Simulation summary

Experiment gives In6Se7 (P21) a volume of 25.55 Å³/atom (diffraction). Calculations on monoclinic In6Se7 in P21/m, #11 with PET-OMat-S (machine-learned potential) yield a cell volume per atom of 27.2 Å3/atom. With LDA, we obtain for TiMoS2Te2 in P-6m2 a cell volume per atom of 20.7 Å3/atom. Calculations on orthorhombic MgZnO2 in Ima2, #46 (+0.75% [010] uniaxial strain) with vdW-DF-C09 yield a cell volume per atom of 12.0 Å3/atom. Calculations on Mg2CdZn5O8 in Cm (+0.5% biaxial strain in the (001) plane) with LDA yield a cell volume per atom of 12.0 Å3/atom. Calculations on orthorhombic SrPbPI in Pmm2, #25 with vdW-DF-cx yield a cell volume per atom of 43.4 Å3/atom. With PBEsol, we obtain for tetragonal NiRu2Zn in P4/mmm, #123 a cell volume per atom of 12.6 Å3/atom. When ZnSe (P63mc) is measured, the volume is 22.39 Å³/atom (diffraction). With r²SCAN+rVV10, we obtain for wurtzite ZnSe in P63mc, #186 a cell volume per atom of 22.5 Å3/atom. Experiment gives unstrained SiO2 (P3121) a volume of 12.56 Å³/atom (diffraction). Calculations on hexagonal SiO2 in P6322, #182 (-1.2% isotropic strain within the (10-10) plane) with LDA yield a cell volume per atom of 14.5 Å3/atom. With PBE, we obtain for tetragonal PbSn4S5 in I4/mmm, #139 a cell volume per atom of 25.9 Å3/atom. Calculations on C3Si5 in R3m with PET-MAD-S 1.6 (machine-learned potential) yield a cell volume per atom of 12.4 Å3/atom. Calculations on rhombohedral SbAlNP in R3m, #160 with PBEsol yield a cell volume per atom of 16.4 Å3/atom. Calculations on RhPd in P4/mmm with SCAN yield a cell volume per atom of 14.1 Å3/atom.